Computed values

Q: What does PET-OMat-S (machine-learned potential) give for Fe<sub>5</sub>Pt<sub>4</sub>Pd(110) (space group P2/m) (6.9 Å film)?
A: The E<sub>surf</sub> is 2.16 J/m2.

Q: What does HSE06 hybrid DFT give for Cd<sub>2</sub>HgTe<sub>3</sub>(010) (space group Imm2) (6.9 Å film)?
A: The mean nearest-neighbour distance is 2.794 Å, the height difference between the highest and lowest nuclei in the film is 5.012 Å and the minimum distance between any two atoms is 2.786 Å.

Task: estimate the HSE06+D3 result for SiTe (space group Cmc2<sub>1</sub>).
Answer: computed band gap E<sub>g</sub> 1.02 eV
In experiments on SiTe (amorphous), the optical gap is 1.24 eV (mobility edge to mobility edge transition, pump-probe reflectivity).

Q: What does r2SCAN meta-GGA give for Zr<sub>5</sub>MoRh<sub>4</sub>(110) (space group P4/mmm) (7.0 Å film)?
A: The mean nearest-neighbour distance is 2.745 Å, the height difference between the highest and lowest nuclei in the film is 4.756 Å and the minimum distance between any two atoms is 2.645 Å.

Task: estimate the sX-LDA result for a sheet of Hf3S2SeTe3 (space group P31m) (2 layers) (remark: doubtful: the gap is so narrow that the bands may be crossed or inverted).
Answer: computed direct gap E<sub>g</sub>,dir 0.796 eV

Q: What does HSE06 hybrid DFT give for substitutional oxygen on the nitrogen site (4-fold site) in LiCaMgSiN<sub>3</sub> (space group C2/m) (1 in 12)?
A: The computed widest DOS gap near the Fermi level E<sub>F</sub> is 2.462 eV, the computed HOMO-LUMO gap is 1.113 eV, the net spin magnetization integrated over the cell is 1 μ_B and the largest local spin magnetic moment μ<sub>spin</sub> is 0.062 μ_B.
In experiments on LiCaMgSiN3 (C2/m), the band gap is 4.6 eV (powder, doped, UV/vis reflectance edge).

Task: estimate the TM result for HfRh6Ga (space group P4/mmm).
Answer: electronic DOS in a window of about ±0.4 eV centered on the Fermi energy 0.857 states/eV per atom

Task: estimate the MS-PBEl result for a neutral zinc-on-aluminum antisite in Zn<sub>4</sub>Al<sub>3</sub> (space group P6<sub>3</sub>/m) (28-atom cell).
Answer: electronic DOS in a window of about ±0.4 eV centered on the Fermi energy 0.342 states/eV per atom

Q: What does DFT (PBEsol) give for the (010) surface of AgF2 (space group Pbcn) (10.6 Å film)?
A: The work function φ is 7.22 eV.

Q: What does HISS give for Ti<sub>3</sub>In (space group P4/mmm)?
A: The volume is 17.9 Å³/atom.

Q: What does HSE06 hybrid DFT give for the (010) surface of InGaAl3As5 (space group Cm) (4.1 Å film)?
A: The mean nearest-neighbour distance is 2.415 Å, the height difference between the highest and lowest nuclei in the film is 2.674 Å and the minimum distance between any two atoms is 2.390 Å.

Q: What does HSE06 hybrid DFT give for Ti substituting for Lu in zircon-type LuVO4 (space group I41/amd) (1 in 6)?
A: The computed HOMO-LUMO gap is 2.228 eV, the net spin magnetization integrated over the cell is 1 μ_B and the largest local spin magnetic moment μ<sub>spin</sub> is 0.878 μ_B.